| Crystal | Symmetry | lab value | Theory | Result |
|---|---|---|---|---|
| Au (gold) | - | volume = 16.96 Å³/atom (diffraction) | AM05 | cell volume per atom 16.9 A^3/atom |
| GdH₆Rh | R3̄m, no. 166 | - | r2SCAN | magnetic moment 0.88 μB per atom |